Computed values

Q: What does GFN1-xTB (tight binding) give for Pb7STe6 (space group C2/m) (+0.5% biaxial strain in the (001) plane)?
A: The average volume per atom is 29 A^3/atom.

Task: estimate the MACE-MPA-0 (machine-learned potential) result for TaW3Cu2 (space group Cmmm).
Answer: average volume per atom 15 A^3/atom

Task: estimate the SevenNet-0 (machine-learned potential) result for Pb3In2O5Se (space group P4/mmm).
Answer: average volume per atom 18 A^3/atom

Q: What does r²SCAN+D3(BJ) give for C18H8N4O2 (space group C2/m) (-1% uniaxial strain along [100])?
A: The average volume per atom is 10 A^3/atom.
In the lab, unstrained C18H8N4O2 (C2/m) shows a volume of 10.04 Å³/atom (296 K, diffraction).

Task: estimate the SCAN result for Ca3RhO6 (space group Fm-3m).
Answer: average volume per atom 13 A^3/atom

Task: estimate the MACE-MPA-0 (machine-learned potential) result for Zr2ScNi3 (space group Immm).
Answer: average volume per atom 17 A^3/atom

Q: What does r2SCAN meta-GGA give for Si2ZrGeO8 (space group I-42m)?
A: The average volume per atom is 10 A^3/atom.

Q: What does DFT (PBEsol) give for Pb3Hg2S2Te3 (space group Cm) (-0.8% uniaxial strain along [010])?
A: The average volume per atom is 28 A^3/atom.

Task: estimate the r2SCAN meta-GGA result for HfTi2MoC2N2 (space group P1).
Answer: average volume per atom 11 A^3/atom

Task: estimate the HSE06 hybrid DFT result for Fe2Sb3 (space group R-3c) (-0.75% biaxial strain in the (0001) plane) (remark: doubtful).
Answer: average volume per atom 22 A^3/atom

Q: What does LAK give for α-TeO2 (space group P4_12_12)?
A: The average volume per atom is 15 A^3/atom.
In the lab, TeO2 (P41212) shows a volume of 14.66 Å³/atom (diffraction).

Q: What does HSE06 hybrid DFT give for Cr4AgZnTe8 (space group F-43m)?
A: The average volume per atom is 27 A^3/atom.

Q: What does r2SCAN meta-GGA give for UCoAl4 (space group P-62m) (+1% uniaxial strain along [0001]) (remark: doubtful)?
A: The average volume per atom is 17 A^3/atom.
When unstrained UCoAl4 (P-62m) is measured, the volume is 16.61 Å³/atom (293 K, diffraction).

Task: estimate the DFT (PBEsol) result for TaMnNiRh (space group I-4m2).
Answer: average volume per atom 13 A^3/atom

Task: estimate the DFT (PBEsol) result for Cu2GaTiS4 (space group I-4).
Answer: average volume per atom 19 A^3/atom

Task: estimate the PET-OMat-S (machine-learned potential) result for Al6Si5 (space group R-3c) (+2% uniaxial strain along [0001]).
Answer: average volume per atom 20 A^3/atom

Task: estimate the DFT-LDA result for Cr2NiAu (space group P4/mmm).
Answer: average volume per atom 12 A^3/atom

Q: What does DFT (PBEsol) give for ZnAl2GeO6 (space group P-6m2)?
A: The average volume per atom is 10 A^3/atom.

Task: estimate the r²SCAN+D3(BJ) result for C3H6N10O3 (space group P1) (at 2 GPa).
Answer: average volume per atom 9 A^3/atom
Experimentally, C3H6N10O3 (P1) at ambient pressure has a volume of 9.53 Å³/atom (296 K, diffraction).

Q: What does DFT (PBEsol) give for HfTiNi2Si2 (space group R3m)?
A: The average volume per atom is 15 A^3/atom.

Q: What does r2SCAN meta-GGA give for Fe4CoNi2 (space group Fmm2) (+1% biaxial strain in the (001) plane)?
A: The average volume per atom is 11 A^3/atom.

Task: estimate the DFT (PBEsol) result for KTlO (space group C2/m) (+0.8% uniaxial strain along [100]).
Answer: average volume per atom 23 A^3/atom
In the lab, unstrained KTlO (C2/m) shows a volume of 23.41 Å³/atom (diffraction).

Q: What does r2SCAN meta-GGA give for ZnS (space group P3m1)?
A: The average volume per atom is 20 A^3/atom.
Experimentally, ZnS (10-layer polytype, P63mc) has a volume of 19.76 Å³/atom (diffraction).

Task: estimate the r²SCAN+D3(BJ) result for Ag2BiF8 (space group C2/m).
Answer: average volume per atom 15 A^3/atom

Q: What does SevenNet-0+D3(BJ) (machine-learned potential) give for Ga4AlAs3Sb2 (space group Imm2) (+0.75% biaxial strain in the (100) plane)?
A: The average volume per atom is 25 A^3/atom.

Task: estimate the DFT-LDA result for AlB2 (space group P6/mmm).
Answer: average volume per atom 8 A^3/atom

Task: estimate the HSE06 hybrid DFT result for AgAuZnSiTe4 (space group I-4).
Answer: average volume per atom 30 A^3/atom

Task: estimate the r²SCAN+rVV10 result for Ba2MnGa2O6 (space group R-3m).
Answer: average volume per atom 14 A^3/atom

Q: What does r2SCAN meta-GGA give for C6H11I3N2O (space group P21/c) (at 2 GPa)?
A: The average volume per atom is 12 A^3/atom.
In the lab, C6H11I3N2O (P21/c) at ambient pressure shows a volume of 13.64 Å³/atom (150 K, diffraction).

Q: What does SCAN+rVV10 give for Sr2Sc2O5 (space group P4/mmm) (-2% uniaxial strain along [100])?
A: The average volume per atom is 14 A^3/atom.

Q: What does rigid-ion Morse (force field) give for MnZrO3 (space group R3c) (+0.75% biaxial strain in the (0001) plane)?
A: The average volume per atom is 12 A^3/atom.

Task: estimate the r2SCAN meta-GGA result for TaW5Mo4 (space group P4/mmm) (-1.5% biaxial strain in the (001) plane).
Answer: average volume per atom 16 A^3/atom